First-principles data

PBE0@PBE gives monoclinic Na₂Bi₂S₃Te (Cm, No. 8) a calculated minimum direct energy gap of 2.552 eV.
HSE06@PBE predicts that the (11-20) surface of Zn2SSe (R3m) (3.9 Å film) has an EA of 3.11 eV.
HSE06 gives Sb replacing Sn (Sb_Sn) in a sheet of zirconium tin sulfide (ZrSn₂S₆) (1 in every 6 substituted) (remark: doubtful) a total spin magnetic moment of the cell of 1 μ_B.
Stillinger-Weber (force field) gives orthorhombic ordered CdSe₀.₈S₀.₂ (F222, No. 22) an average volume per atom of 27.1 Å³/atom.
Measurements on Pt (Fm-3m) find a shear modulus of 61 GPa (polycrystal, 291 K, pure, cast), a Young's modulus of 168 GPa (fcc), a C11 of 346.7 GPa (cubic, single crystal), a C12 of 250.7 GPa (cubic, single crystal), a C44 of 77 GPa (extrapolated to 0 K) and a Poisson's ratio of 0.39 (298 K). PET-OMat-S (machine-learned potential) gives Pt (Fm-3m) a G_VRH of 46.08 GPa, a Young's modulus E in the Hill approximation of 130.2 GPa, an elastic tensor component C11 of 277.2 GPa, an elastic tensor component C12 of 237.2 GPa, an elastic tensor component C44 of 79.71 GPa and a Hill-averaged Poisson ratio of 0.413.
When GeS0.5Se0.5 (alloy, Pnma) is measured, the ionisation energy is 5.6 eV (XPS). rev-vdW-DF2 predicts that a two-dimensional structure of orthorhombic ordered GeS₀.₅Se₀.₅ (Pmc2₁, No. 26) (1-layer) has an ionization energy of 4.80 eV.
PBE predicts that a neutral B vacancy (V_B) (site 4 of 5) in monoclinic Al₃B₅N₈ (Cm, No. 8) (32-atom supercell) (remark: doubtful: the moment doesn't fit the electron count, so bands are partly filled on this k-mesh) has a total spin magnetic moment of the cell of 1.187 μ_B and a maximum local spin moment of 0.486 μ_B.
PBEsol predicts that tetragonal Li₄NF (I4₁/a, No. 88) has a unit-cell parameter a of 4.836 Å and a unit cell dimension c of 9.840 Å.